| Crystal | Space group | System | Theory | Remark | Result | experiment |
|---|---|---|---|---|---|---|
| Zn₃S₂Se | Cm | neutral S monovacancy (site 1 of 2), 24-atom supercell under +1.2% (11-20) biaxial strain ({110} of the parent cubic lattice), pure-element chemical potentials | PBE | - | formation energy 3.7 eV | - |
| Ga₂NAs | P3m1 | - | PW91 | doubtful: it includes the strain energy of another functional's geometry | formation energy -0.1 eV/atom | - |
| HfTiO₄ | P4/nbm | - | PBE | - | volume 10 Å³/atom | - |
| Ba₂NbTiO₆ | P4/mmm | neutral O monovacancy (next to 2 Nb), 30-site supercell | optB88-vdW | - | density of states within about 0.4 eV of the Fermi level 0.324 states/eV per atom | - |
| Ga4SeS3 | P3m1 | neutral S vacancy (site 2 of 3), under -0.8% of biaxial strain in the (0001) plane, 32-atom cell, from the pure elements | MACE-MPA-0 (machine-learned potential) | doubtful: it includes the strain energy of another functional's geometry | formation energy 2.7 eV | - |
| HfTa₂NbC₄ | Cmmm | neutral Ta on the Nb site, pure-element reservoirs, 32-atom supercell | PBE | - | formation energy -0.1 eV | - |
| TiSi | - | (010) film, film thickness ~9 Å | LDA | - | density of states within about 0.2 eV of the Fermi level 0.562 states/eV per atom | - |
| CeAuSb₂ | P4/nmm | - | PBEsol | - | magnetic moment 0.1 μB/atom | saturation moment per atom 0.41 μB (single crystal, in a saturating field, along c, saturation magnetization near 7 T along the easy c axis) |
| Ti₂AgIn (110) surface | P4mm | 7.0-Å-thick slab | LDA | - | work function 4.4 eV | - |
| Ti₄InAlN₂ | P-6m2 | neutral Al self-interstitial, 32-site supercell | PBE | - | density of states within about 0.4 eV of the Fermi level 0.515 states/eV per atom | - |
| MoWSi₄ | P4/nmm | - | PBE | - | formation energy -0.4 eV/atom | - |
| Cd₄SSeTe₂ | Pm | neutral Te on the S site, pure-element reservoirs, 32-atom supercell | PBEsol | - | formation energy 0.3 eV | - |
| W₂GeSi₃ | Cmmm | - | AM05 | - | density of states within about 0.4 eV of the Fermi level 0.153 states/eV per atom | - |
| rock-salt SnTe (001) surface | Fm-3m | 9.4-Å-thick slab | LDA (VWN) | doubtful: it includes the strain energy of another functional's geometry | surface energy 0.3 J/m2 | - |
| Rb₂SnF₆ | P-3m1 | - | PBEsol | doubtful: it includes the strain energy of another functional's geometry | formation energy -2.8 eV/atom | - |
| OsSe₂ | Pnnm | - | HSE06 | - | calculated smallest direct gap 1.181 eV | - |
| CsCl-type TiFe (110) surface | - | 12.4-Å-thick slab | r2SCAN | - | density of states within about 0.2 eV of the Fermi level 0.577 states/eV per atom | - |
| GeSnSiN4 | Pm | - | GLLB-SC | doubtful | hole mass (harmonic mean over directions) 2.114 m_e | - |
| SrCaH₄ (010) surface | Pmc2₁ | 20.8-Å-thick slab | HSE06+D3(BJ) | - | calculated band gap 3.5 eV | - |
| In₃AlO₆ | R3 | neutral Al on the In site (site 1 of 3), pure-element reservoirs, 40-atom supercell | PBEsol | doubtful: it includes the strain energy of another functional's geometry | formation energy -2.9 eV | - |
| Ta₃Nb₅N₈ | Pm | - | LDA | - | density of states within about 0.4 eV of the Fermi level 0.195 states/eV per atom | - |
| GeSiO4 | I41md | (110) surface, 4.3 Å film | PBE0 | - | ionization potential 10.3 eV | - |
| WMoS₂Te₂ | P-6m2 | at a (0001) biaxial strain of -1.6%, indices referred to the ordered structure's axes | r2SCAN+rVV10 | - | calculated gap between filled and empty levels 0.000 eV | - |
| Na₂PbO₂ (010) surface | P2₁2₁2₁ | 13.5-Å-thick slab | PBEsol | - | mean distance to the nearest neighbour 2.221 Å; distance between the film's outermost nuclei 13.14 Å; shortest distance between two atoms 2.151 Å | - |